First-principles data

## NiTiTeO6 in P42nm, (100) surface
r2SCAN+U results
specific surface energy: 1.2 J m⁻²

## monoclinic MgTi2O2(PO4)2 in P21/c
r2SCAN+U results
average volume per atom: 12 Å³ per atom

## orthorhombic Ti4Al(012) surface in Imma
r2SCAN results
work function: 3.8 eV

## tetragonal Dy3Al4 in P-4m2
r2SCAN results
ΔE_f: -0.3 eV per atom

## orthorhombic MgCdSe2 in Pna21
HSEsol results
ΔE_f: -1.1 eV per atom

## cubic Cd8Te7S in F-43m
G0W0@r2SCAN results
electron energy at the onset of rapid impact ionization from G0W0: 6.7 eV
theoretical G₀W₀ bandgap E_g entering the impact ionisation rates: 1.48 eV
onset energy of fast impact ionization for holes (G0W0): 7.7 eV
G0W0 electron lifetime at 15 eV above the CBM: 0.59 fs

## hexagonal C6N16 in P63/m
HSE06 results
theoretical lowest direct bandgap: 3.74 eV
ρ: 1.50 g/cm³
E_compound − E_competing phases: 455 meV/atom

## orthorhombic MgGeN2(100) surface in Pna21
r2SCAN results
specific surface energy: 1.8 J m⁻²

## orthorhombic Co2CuGe2(101) surface in Pnma
r2SCAN results
specific surface energy: 1.3 J m⁻²

## tetragonal Ti2CN in P4/mmm
r2SCAN results
relative spread of the superconducting gap over the Fermi surface (r2SCAN, with any SOC correction): 92 %
clean-limit London penetration depth: 40 nm
intrinsic coherence length ξ_0 (r²SCAN, SOC-corrected where applicable): 236 nm
λ_ep⟨(ħω)²⟩ in r²SCAN, including any correction for spin–orbit coupling: 1204 meV²
r2SCAN logarithmically averaged phonon energy ħω_log, with the spin-orbit coupling correction if any: 40.4 meV

## orthorhombic SiSe in Cmc21, temperature: 600, bands: hse06, carriers: holes, doping: 19
strained cells' levels (r2SCAN, without spin-orbit coupling) results
hole deformation potential Ξ_h: 1.6 eV

## Er2CuCd in Fm-3m
r2SCAN results
remark: 4f moments left out
magnetic moment: 0.0 μB/atom

## cubic SrSn3Te4 in Pm-3m
r2SCAN+rVV10 results
average volume per atom: 33 Å³ per atom

## tetragonal Sr2CuTeO6(101) surface in I4/m
r2SCAN results
valence band maximum below the vacuum level: 5.2 eV

## hexagonal Zr2SiN in P63/mmc
isotropic Eliashberg theory in PBEsol results
superconducting transition temperature from isotropic Eliashberg theory: 3.1 K

## tetragonal Ta2MoB2 in P4/mbm
Ziman's formula (on r2SCAN's electron-phonon coupling, with PBEsol's spin-orbit correction) results
d ln ρ_e-ph/dT at T = 300 K (r2SCAN, SOC-corrected where applicable): 0.418 % per K

## trigonal Ba3Si6O9N4 in P3
r2SCAN results
ΔE_f: -2.6 eV per atom

## tetragonal Nd2Pd2Ag in P4/mbm
r2SCAN results
rigidity modulus: 24 GPa
Young's modulus E: 66 GPa

## orthorhombic Ac3GeSe2 in Immm
r2SCAN results
rigidity modulus: 35 GPa
Young's modulus E: 87 GPa

## tetragonal NdCd6 in P4/mmm
phonons alone in PBEsol, at 300 K results
300 K mean free path of conduction electrons: 3.5 nm

## trigonal HfSeS in P3m1
TASK results
excess of the minimum direct energy gap over E_g (DFT, TASK functional): 0.88 eV

## tetragonal Zr4Ga5(301) surface in I4/mmm
r2SCAN results
specific surface energy: 1.6 J m⁻²

## ilmenite-type NiTiO3
r2SCAN results
average volume per atom: 10 Å³ per atom
measured: volume 10.08 Å³/atom (diffraction)

## orthorhombic Pd2GaTe in Pmmn
r2SCAN results
ΔE_f: -0.4 eV per atom

## rock-salt SnC
G0W0@r2SCAN results
Fermi-level band narrowing in r2SCAN-based single-shot GW: 0.00 %
occupied quasiparticle bandwidth from one-shot GW on r2SCAN: 9.29 eV
quasiparticle renormalization factor Z at E_F from G₀W₀ on top of r²SCAN: 0.731

## kagome Fe3Sn2 in R-3m
r2SCAN results
⟨ε_2^inter⟩ (λ = 800–2500 nm): 44.6
mean absorption cross section per unit volume of a small sphere in water at wavelengths from 700 to 1350 nm: 4.8 μm² per μm³
mean absorption cross section per unit volume of a small sphere in water at wavelengths from 400 to 700 nm: 18.6 μm² per μm³

## L10 MnGa in P4/mmm
r2SCAN, for the best-conducting or the mean polarisation results
remark: above a zero of ε1 at 0.54 eV that is too damped to count
energy ħω_pl of the lowest plasma resonance (highest-conductivity or mean polarisation): 16.27 eV

## Cu3Ga3SiSe8 in P-4, temperature: 300, mass of: Se, mass: 127.6
Boltzmann equation in r2SCAN, with Se's mass set to 127.6 results
average lattice thermal conductivity at 300 K (BTE, r2SCAN) with the atomic mass of one element changed: 6.55 W m-1 K-1
r2SCAN Boltzmann-transport lattice thermal conductivity κ_l along the best-conducting direction at 300 K after mass substitution on one element: 7.19 W m-1 K-1
κ_lat along the lowest-conductivity axis (T = 300 K, BTE, r²SCAN, mass of one atomic species changed): 6.23 W m-1 K-1
ratio of maximum to minimum directional lattice thermal conductivity at 300 K from the Boltzmann transport equation with r2SCAN and an altered atomic mass for one element: 1.15
r2SCAN BTE isotope-pure κ_ph at T = 300 K, averaged over directions, with one element assigned a different mass: 6.68 W m-1 K-1
mean relative phonon linewidth at 300 K (BTE, r2SCAN, one element's mass changed): 1.22 %

## L12 FeNi3 in Pm-3m, double counting: fixed, bands: pbesol, kelvin: 600, wavelength: 5000
PBEsol+DMFT at 600 K with a fixed double counting results
band gap in the paramagnetic state (DMFT optics): 0.0 eV
DMFT-calculated reflectivity R at λ = 5000 nm: 86 %
absorption coefficient at a wavelength of 5000 nm from dynamical mean-field theory: 32.1 per μm
∫σ_DMFT(ω)dω/∫σ_band(ω)dω for ħω below 0.5 eV: 53 %
solar absorptance α_s of the smooth metallic surface (DMFT): 30 %
DMFT luminous transmittance of a 10 nm thick metallic film: 26 %

## tetragonal LiMg2InTe4 in I-42m
a thermal average over PBEsol's bands (fitted to HSE06's, with spin-orbit coupling) results
electron conductivity effective mass (HSE06): 0.402 m_0

## Re3Rh in P63/mmc
r2SCAN results
average volume per atom: 14 Å³ per atom

## CsH2PO2 in Pnma
an optimally tuned hybrid (PBE-based, with a spin-orbit correction) results
theoretical difference between the minimum direct gap and the fundamental gap with the optimally tuned hybrid functional: 0.09 eV